| crystal | symmetry | system | method | remark | result | experiment |
|---|---|---|---|---|---|---|
| rock salt ZrN | Fm-3m | - | r2SCAN meta-GGA | - | lattice constant a 4.588 Å; density 7.239 g/cm³; mean distance to the nearest neighbour 2.294 Å; mean distance from N to its 6 nearest neighbours 2.294 Å | a = 4.577 Å (fcc), density 7.1 g/cm³ |
| Co$_2$FeMnSi$_2$ | P2$_1$/c | superlattice period 2 + 2 | r2SCAN meta-GGA | - | volume 11.6 Å³/atom | - |
| Hf$_3$GeN | Cmcm | - | DFT (PBEsol) | - | calculated band gap 0.00 eV | - |
| CaO$_2$ | I4/mmm | - | DFT (PBEsol) | doubtful: two programs disagree under PBEsol | energy of formation -1.96 eV/atom | formation enthalpy -156.4 kcal/mol (tetragonal, 298 K) |
| NbHfCS | P-6m2 | - | r2SCAN meta-GGA | - | volume 14.2 Å³/atom | - |
| Sn$_2$Ti$_4$CP | P-3m1 | superlattice period 1 + 1 | PBEsol+DMFT | - | largest lasting moment of a d shell in the paramagnet 0.117 μB; largest instantaneous moment of a d shell 1.637 μB; mass enhancement of the quasiparticles 1.145 | - |
| PtLaGe$_2$ | Cmcm | - | r2SCAN meta-GGA | - | density of states within about 0.4 eV of the Fermi level 0.353 states/eV per atom | - |
| WZ InAs | - | - | DFT-LDA | - | volume 27.2 Å³/atom | InAs (F-43m): volume 27.79 Å³/atom (diffraction) |
| MgZrCo2Ni2 | Imm2 | 1 + 1 superlattice | r2SCAN meta-GGA | - | net moment 0.44 μB/atom | - |
| Sn$_4$Ir$_4$MgLi | Pmm2 | superlattice period 1 + 1 | revTPSS | - | calculated band gap 0.00 eV | - |
| TaNbIr6 | P-6m2 | 1 + 1 superlattice | r2SCAN meta-GGA | - | volume 14.9 Å³/atom | - |
| GaCoRhMn | F-43m | - | HSE06 hybrid DFT | - | density of states within about 0.4 eV of the Fermi level 0.379 states/eV per atom; spin polarisation near the Fermi level -39.32 %; largest spin moment on one atom 3.874 μB | - |
| Ag$_2$Zn$_2$FeHf | Imm2 | superlattice period 1 + 1 | HSE06 hybrid DFT | - | volume 16.7 Å³/atom | - |
| WTa | Pm-3m | - | r2SCAN+SOC | - | reflectance at 589 nm 47.90 %; refractive index at 589 nm 2.703; extinction coefficient at 589 nm 2.653; refractive index at 193 nm 1.920; extinction coefficient at 193 nm 3.702 | - |
| CrMnAsP | P21 | 2 + 2 superlattice | HSE12 | - | density of states within about 0.4 eV of the Fermi level 0.248 states/eV per atom; spin polarisation near the Fermi level -30.20 %; largest spin moment on one atom 3.301 μB | - |
| Pt$_2$NiCoRu$_2$V$_2$ | Pmmm | superlattice period 2 + 2 | r2SCAN meta-GGA | - | energy of formation -0.30 eV/atom | - |